First-principles data

We ran r2SCANh on La2TeO6 (P321) and found that its theoretical minimum direct energy gap is 4.59 eV, its theoretical band gap including spin-orbit coupling is 4.59 eV, its volumetric mass density is 5.99 g/cc and its energy above the lowest-energy combination of other phases is 29 meV per atom. When La2TeO6 (P212121) is measured, the band gap is 4.3 eV (powder, diffuse reflectance).
We ran DFT (PBEsol) on orthorhombic MgB₂C₂ (Cmce, No. 64) and found that its theoretical minimum direct energy gap is 1.10 eV.
We ran HSE06+D3 on monoclinic NbW₂S₅Cl (Pm, No. 6) and found that its theoretical minimum direct energy gap is 1.52 eV, its theoretical band gap including spin-orbit coupling is 1.24 eV, its volumetric mass density is 7.03 g/cc and its energy above the lowest-energy combination of other phases is 33 meV per atom.
We ran hybrid DFT (HSE06) on orthorhombic Rb₃AlP₂ (Ibam, No. 72) and found that its theoretical minimum direct energy gap is 1.29 eV.
We ran hybrid DFT (HSE06) on hexagonal SiI₂ (P6₃/m, No. 176) and found that its theoretical minimum direct energy gap is 1.87 eV.
When monoclinic KGaS₂ (C2/c, No. 15) is calculated with hybrid DFT (HSE06), the theoretical minimum direct energy gap is 3.78 eV, the theoretical band gap including spin-orbit coupling is 3.78 eV, the volumetric mass density is 2.84 g/cc and the energy above the lowest-energy combination of other phases is -126 meV per atom.
When rhombohedral Ga₆Al₇Sb₁₃ (R3, No. 146) is calculated with hybrid DFT (HSE06), the theoretical minimum direct energy gap is 1.58 eV and the theoretical band gap including spin-orbit coupling is 1.22 eV.
We ran hybrid DFT (HSE06) on rhombohedral Ca₇Mg₂Sb₂Te₆ (R-3m, No. 166) and found that its theoretical minimum direct energy gap is 0.78 eV and its theoretical band gap including spin-orbit coupling is 0.58 eV.
We ran hybrid DFT (HSE06) on triclinic ordered Ge₀.₃₁₂₅Si₀.₆₈₇₅ (P1, No. 1) and found that its theoretical minimum direct energy gap is 1.40 eV, its theoretical band gap including spin-orbit coupling is 1.03 eV, its volumetric mass density is 3.34 g/cc and its energy above the lowest-energy combination of other phases is 10 meV per atom.
We ran hybrid DFT (HSE06) on orthorhombic SrGa₄Se₇ (Pmn2₁, No. 31) and found that its theoretical minimum direct energy gap is 2.77 eV.
We ran hybrid DFT (HSE06) on triclinic BiScO₄ (P-1, No. 2) and found that its theoretical minimum direct energy gap is 2.49 eV and its theoretical band gap including spin-orbit coupling is 2.49 eV.
We ran hybrid DFT (HSE06) on Bi8In3RuTa4O27F (P1) and found that its theoretical minimum direct energy gap is 1.57 eV and its volumetric mass density is 8.68 g/cc.
When orthorhombic SrV₂O₅ (Pmmn, No. 59) is calculated with hybrid DFT (HSE06), the theoretical minimum direct energy gap is 3.37 eV, the volumetric mass density is 4.15 g/cc and the energy above the lowest-energy combination of other phases is -14 meV per atom.
When tetragonal SrGeAs₂ (I-42d, No. 122) (spin polarization neglected) is calculated with hybrid DFT (HSE06), the theoretical minimum direct energy gap is 1.15 eV and the volumetric mass density is 4.79 g/cc.
When monoclinic LiH₂AsO₄ (C2/m, No. 12) is calculated with hybrid DFT (HSE06), the theoretical minimum direct energy gap is 4.98 eV.
We ran hybrid DFT (HSE06) on Sc2Ge3Br12 (P-3) and found that its theoretical minimum direct energy gap is 3.06 eV and its theoretical band gap including spin-orbit coupling is 2.85 eV.